DFT results

TmIrTe [F4̄3m] by r²SCAN+rVV10 → atomic volume 22.2 Å^3/atom
Cs₂Si₂Te₂Se₃ [P2₁3] by r²SCAN+rVV10 → atomic volume 38.9 Å^3/atom
PbPdO2 [I4/mmm] by r²SCAN → atomic volume 17.7 Å^3/atom [measured: PbPdO2 (Imma): volume 15.05 Å³/atom (diffraction)]
Ca3WO6 [Pc] by r²SCAN+U → atomic volume 13.1 Å^3/atom [measured: Ca3WO6 (P21/c): volume 12.91 Å³/atom (diffraction)]
Hf₂Nb₅Te₂ [I4/mmm] by r²SCAN+rVV10 → atomic volume 21.2 Å^3/atom
CrFeB₄ [Pmmn] by r²SCAN → atomic volume 7.8 Å^3/atom
Sc₇As₃Se₆ [P4/mmm] by r²SCAN → atomic volume 22.6 Å^3/atom
YTh₂H₆ [P3̄m1] by GGA-PBEsol → atomic volume 12.7 Å^3/atom